Computed values

hexagonal ordered Si0.5Sn0.5 (P63mc) was studied in PBEsol+SOC, where its calculated minimum vertical band gap equals 0.189 eV.
Within GLLB-SC, monoclinic C5H4Br2OS2 (C2/c) (pressurized to 2 GPa) is found to have a calculated minimum vertical band gap of 3.476 eV.
Within HSE06, monoclinic Hg3HfSe2Br6 (P21/c) (+2.25% shear, axes [100] and [010]) is found to have a calculated minimum vertical band gap of 3.075 eV, an E(ε) − E(0) of 0.486 meV atom⁻¹ and a σ_shear of 0.236 GPa.
Sr4BiBr5 (C2/m) was studied in AM05, where its calculated minimum vertical band gap equals 1.318 eV.
Experimentally, SnO2 (P42/mnm) has a band gap of 3.5 eV (n-type electrode). Within HSE06, hexagonal tin(IV) oxide (SnO2) (P6222) is found to have a calculated minimum vertical band gap of 3.844 eV.
double perovskite strontium aluminum tantalate (Fm-3m) ((110)-plane biaxial strain: +1%) was studied in PBEsol, where its calculated minimum vertical band gap equals 3.490 eV.
Within r2SCAN, tetragonal Al3N2As (I-4m2) ((001)-plane biaxial strain: +1.5%) is found to have a calculated minimum vertical band gap of 0.703 eV.
Within PBEsol, monoclinic ZnInGeN3 (Cc) is found to have a calculated minimum vertical band gap of 0.915 eV.
Within HSE06, cubic hafnium(IV) silicate (HfSiO4) (F-43m) is found to have a calculated minimum vertical band gap of 6.301 eV.
In the lab, Y3GaO6 (Cmc21) shows a band gap of 5.49 eV (powder, UV-visible absorption). Within r2SCAN, Y3GaO6 (Cmc21) is found to have a calculated minimum vertical band gap of 4.477 eV.
In experiments on unstrained BaTiO3 (tetragonal, P4mm), the smallest direct gap is 3.05 eV (single crystal, 298 K, from k^2 extrapolation, optical absorption edge). Within LDA, tetragonal barium titanium oxide (uniaxial [110] strain of +1.2%) is found to have a calculated minimum vertical band gap of 1.986 eV.
orthorhombic InGa4P3Sb2 (Imm2) was studied in r2SCAN, where its calculated minimum vertical band gap equals 0.335 eV.
Within BEEF-vdW, triclinic C17Fe5PdO16 (P-1) is found to have a calculated minimum vertical band gap of 1.609 eV.
Within HSE06+D3(BJ), triclinic C20H10N2 (P-1) (pressurized to 3 GPa) is found to have a calculated minimum vertical band gap of 1.265 eV and a m_h* (harmonic average over directions) of 2.097 m0.
tetragonal NaAgCrO4 (I-4) was studied in HSE06, where its calculated minimum vertical band gap equals 3.240 eV.
monoclinic Pb2ZnO2Cl2 (C2/m) ((001)-plane biaxial strain: +3%) was studied in HSE06, where its calculated minimum vertical band gap equals 3.485 eV.
Measurements on unstrained Ba2WO5 (Pnma) find a band gap of 3.9 eV (powder, UV-vis diffuse reflectance). Within HSE06, orthorhombic Ba2WO5 (Pnma) (+0.75% shear, axes [001] and [100]) is found to have a calculated minimum vertical band gap of 4.360 eV, an E(ε) − E(0) of 0.116 meV atom⁻¹ and a σ_shear of 0.365 GPa.
orthorhombic Cs4Mg2Cd2Sb3As (Fmm2) (pressurized to 0.5 GPa) was studied in PBE0-1/3, where its calculated minimum vertical band gap equals 2.042 eV.
rhombohedral AuVF6 (R-3) was studied in HSE12, where its calculated minimum vertical band gap equals 2.509 eV.
monoclinic silicon monotelluride (SiTe) (C2) (uniaxially strained by +1% along [100], zero transverse strain) was studied in HISS, where its calculated minimum vertical band gap equals 1.242 eV.
Na4TeO5 (I4) (-0.5% biaxial strain in the (110) plane) was studied in TPSSh, where its calculated minimum vertical band gap equals 3.253 eV.
hexagonal Na3Ba3As2Bi (P-62m) (pressurized to 3 GPa) was studied in vdW-DF3-opt2, where its calculated minimum vertical band gap equals 0.747 eV.
Within PBEsol, HfGeO4 (P21/c) is found to have a calculated minimum vertical band gap of 2.609 eV.
Within TPSSh, tetragonal ordered Mg0.2Cd0.8Se (I-4) is found to have a calculated minimum vertical band gap of 1.806 eV.
Within TPSSh, Li4HF3 (Pm-3m) is found to have a calculated minimum vertical band gap of 8.336 eV.
tetragonal PbZnSTe (I-4m2) (lattice parameters set to PbCdSTe values) was studied in HSE06 (remark: doubtful), where its calculated minimum vertical band gap equals 1.413 eV.
Measurements on unstrained Cu2ZnGeSe4 (I-4) find a band gap of 1.38 eV (powder, diffuse reflectance). Within HSE06, orthorhombic CZGeSe (Cu2ZnGeSe4) (Pmn21) ((100)-plane biaxial strain: -0.8%) is found to have a calculated minimum vertical band gap of 1.007 eV.
Within r2SCAN, rhombohedral Mg5SSeTe3 (R3m) (uniaxially strained by +2.4% along [1-100], zero transverse strain) is found to have a calculated minimum vertical band gap of 2.198 eV.
SbB3N4 (Cm) (on the lattice of AlB3N4) was studied in LDA, where its calculated minimum vertical band gap equals 0.851 eV.
In the lab, unstrained BiNbO4 (P-1) shows a band gap of 3.36 eV (powder, diffuse reflectance). Within HSE06, BiNbO4 (C2/c) (-0.75% biaxial strain in the (010) plane) is found to have a calculated minimum vertical band gap of 3.864 eV, an E(ε) − E(0) of 1.577 meV atom⁻¹ and a mean in-plane normal stress in the tension-positive convention of -2.305 GPa.
C16H8N2 (P-1) (at 3 GPa) was studied in HSE06+D3(BJ), where its calculated minimum vertical band gap equals 1.891 eV.
Measurements on unstrained PbHfO3 (perovskite, Pbam) find a band gap of 3.4 eV (optical measurement). orthorhombic lead hafnium oxide (PbHfO3) (Ima2) (+4.5% shear, axes [001] and [010]) was studied in HSE06, where its calculated minimum vertical band gap equals 3.496 eV, its m_h* (harmonic average over directions) equals 1.296 m0, its E(ε) − E(0) equals 4.549 meV atom⁻¹ and its σ_shear equals 2.115 GPa.